{"formula": "tetragonal Co₅Pd", "sg": "No. 123", "xc": "DFT (PBEsol)", "density of states within about 0.2 eV of the Fermi energy [states/eV per atom]": 1.128, "electron spin polarization in an energy window around EF [%]": -72.88, "largest on-site spin moment [μ_B]": 1.699}
{"formula": "monoclinic TlTaO₄", "sg": "No. 13", "xc": "r2SCAN meta-GGA", "conduction-band effective mass [mₑ]": 0.67}
{"formula": "monoclinic NiPtBi₃", "sg": "No. 11", "xc": "DFT-LDA", "calculated bandgap energy [eV]": 0.00}
{"formula": "orthorhombic Ag₂HgSnSe₄", "sg": "No. 31", "case": "under uniaxial strain of +2% in the [001] direction", "xc": "DFT (PBEsol)", "V/N [Å³/atom]": 27.5, "experiment": "unstrained Ag2HgSnSe4 (Pmn21): volume = 27.13 Å³/atom (diffraction)"}